- Ca2FeCoO6 (Fm-3m, #225): LDA electronic DOS in a window of about ±0.2 eV centered on the Fermi energy 0.378 states/eV per atom, spin polarisation in the vicinity of the Fermi level -57.21 %, maximum local spin moment 2.517 Bohr magnetons
- LaGa2 (P6/mmm, #191): r²SCAN mean atomic volume 23.9 Å^3/atom [experiment: volume = 23.72 Å³/atom (293 K, diffraction)]
- Ba2Sr2V3O10 (Fmm2, #42): r²SCAN maximum local spin moment 1.080 Bohr magnetons
- EuCo2Al9 (P6/mmm): PBE+U E_form -0.41 eV per atom